Calculated properties

Compound, Symmetry, System, Theory, Remark, Result, experiment
Nd₂MnReSn₂, P4̄m2, P = 1.5 GPa, DFT (PBEsol), -, density of states within about 0.2 eV of the Fermi level 2.418 states/eV per atom; spin polarisation near the Fermi level 66.75 %; largest spin moment on one atom 3.029 μB, -
HfTa, Pm3̄m, (001) plane strained biaxially by -1.5%, PET-OMAD-S (machine-learned potential), -, "energy relative to the unstrained cell -0.629 meV/atom; mean in-plane stress, positive in tension 0.218 GPa", -
AgNaZnSiTe₄, I4̄, -, PET-MAD-S 1.6 (machine-learned potential), -, lowest optical phonon at the zone centre (negative if imaginary) 43.28 cm⁻¹, -
RuCo₄Ir₃, Pmmm, -, DFT (PBEsol), -, net magnetic moment 0.5 μB/atom, -
PbLiSeF, P4/nmm, -, DFT (PBEsol), -, bulk modulus 53 GPa, -
BeCu2HfTe4, I-4, -, DFT (PBEsol), -, calculated band gap 0.8 eV, -
CaHfN₂O₈, P3̄, -, DFT (r2SCAN), doubtful, hole mass (harmonic mean over directions) 1.771 m_e, -
C₄H₆N₆O₃, C2/c, P = 1 GPa, r2SCAN+D3(BJ), -, volume 9 Å³/atom, "C4H6N6O3 (C2/c) at ambient pressure: volume 9.76 Å³/atom (100 K, diffraction)"
TiFePb, Cmcm, -, DFT (PBEsol), -, volume 16 Å³/atom, -
NbMoIr₂Co₄, Amm2, -, hybrid DFT (HSE06), -, calculated band gap 0.0 eV, -
Zn₂Al₂SiGeO₈F₂, C2, -, SevenNet-0+D3(BJ) (machine-learned potential), -, volume 10 Å³/atom, -
Cd₂Hg₂Se₃S, Pm, -, DFT (PBEsol), without LO-TO splitting, highest zone-center phonon frequency 260 cm-1, -
V2CoMg, F-43m, -, DFT (r2SCAN), -, density of states within about 0.2 eV of the Fermi level 0.213 states/eV per atom; mean Fermi velocity 2.000 10⁵ m/s; spin polarisation near the Fermi level -17.61 %; largest spin moment on one atom 2.175 μB, -
ZnMn4Se2Te3, I-4m2, -, MACE-MPA-0 (machine-learned potential), -, shear modulus (Hill average) 15.65 GPa; Young's modulus (Hill average) 41.77 GPa; elastic constant C11 67.73 GPa; elastic constant C12 24.74 GPa; elastic constant C13 33.98 GPa; elastic constant C33 57.16 GPa, -
MnPtTe, R3m, uniaxial strain ∥ [11̄00]: -0.5%, SOGGA, -, net magnetic moment 0.0 μB/atom, -
ScMnSi, P4/nmm, -, SevenNet-l3i5 (machine-learned potential), -, bulk modulus 109 GPa, -